Task: estimate the r2SCAN+U+rVV10 result for BiFe3O6 (Pc).
Answer: E_f -1.6 eV/atom

Q: What does r²SCAN give for Cs3HSe2O8 phase III?
A: The E_f is -1.4 eV/atom.

Task: estimate the r2SCAN+U result for CuVF3 (P4mm).
Answer: E_f -2.5 eV/atom

Q: What does r2SCAN+U give for LiFe2F6 (P42nm)?
A: The E_f is -2.7 eV/atom.

Q: What does r²SCAN give for Zr9C8Sb2 (R-3m)?
A: The E_f is -0.9 eV/atom.

Q: What does r²SCAN give for Ca2PdZrO6 (P21/m)?
A: The E_f is -2.6 eV/atom.

Task: estimate the HSE result for Rb2MnBrCl6 (C2/m).
Answer: E_f -1.4 eV/atom

Q: What does r2SCAN+rVV10 give for CoSi2Bi (P-3m1) (NM calculation)?
A: The E_f is -0.2 eV/atom.

Task: estimate the r²SCAN result for BaTi5GaN2 (Cmcm).
Answer: E_f -1.0 eV/atom

Q: What does r2SCAN+U give for TlAgRhMo2O3(PO4)3 (P21/m)?
A: The E_f is -1.9 eV/atom.

Task: estimate the r2SCAN+rVV10 result for MoAu3P2 (Cm).
Answer: E_f -0.2 eV/atom

Task: estimate the r²SCAN result for TiMo3B8 (P21/m).
Answer: E_f -0.6 eV/atom

Q: What does r²SCAN give for Sm2Nb2O7 (Fd-3m)?
A: The E_f is -3.3 eV/atom.

Q: What does r²SCAN give for Cr2GaGe (Cmcm)?
A: The E_f is 0.0 eV/atom.

Task: estimate the r²SCAN result for Cs4ScMg3Mn4Bi8 (P42/mmc).
Answer: E_f -0.4 eV/atom

Task: estimate the r2SCAN+U result for MoO3 (molybdic anhydride) (Im-3) (NM calculation).
Answer: E_f -1.8 eV/atom
Measurements on MoO3 (Pnma) find a formation enthalpy of -745.3 kJ/mol, or -1.931 eV/atom (298 K, Kubaschewski thermochemical tables).

Task: estimate the r²SCAN result for CaMn3Si2 (P6/mmm).
Answer: E_f -0.3 eV/atom

Task: estimate the GGA-PBEsol result for Ca2Fe3RhAs4 (P42/mcm).
Answer: E_f -0.6 eV/atom

Q: What does r2SCAN+rVV10 give for Hf2TeO6 (P-1)?
A: The E_f is -2.9 eV/atom.

Q: What does r2SCAN+U give for CuO (copper monoxide) (R-3c)?
A: The E_f is -0.7 eV/atom.
As measured, CuO (tenorite, C2/c) has a formation enthalpy of -157.3 kJ/mol (298 K).

Q: What does r²SCAN give for InGeSi (P-3m1)?
A: The E_f is 0.0 eV/atom.

Q: What does r²SCAN give for Ti2RuSi (Fm-3m)?
A: The E_f is -0.5 eV/atom.

Task: estimate the r²SCAN result for Cu2HfO5 (C2/m).
Answer: E_f -1.5 eV/atom

Q: What does r²SCAN give for CaZr5C3 (P4/mmm)?
A: The E_f is -0.4 eV/atom.

Q: What does r²SCAN give for V2NiCu (P21/m)?
A: The E_f is -0.1 eV/atom.

Task: estimate the r²SCAN result for ZrWB3 (Cmcm).
Answer: E_f -0.7 eV/atom

Task: estimate the r²SCAN result for ZnTi3V2N6 (Pc).
Answer: E_f -1.4 eV/atom

Task: estimate the r²SCAN result for ScTiNbO6 (Pmmn) (no spin).
Answer: E_f -3.3 eV/atom

Q: What does r²SCAN give for Ba5CuC2O2 (Cmcm)?
A: The E_f is -1.0 eV/atom.

Q: What does r2SCAN+U give for Ti7Tc3O20 (I41md)?
A: The E_f is -2.8 eV/atom.

Task: estimate the r2SCAN+U+rVV10 result for V2WO7 (P21/c).
Answer: E_f -2.3 eV/atom

Q: What does r2SCAN+rVV10 give for ZrN2O5 (P-1)?
A: The E_f is -1.5 eV/atom.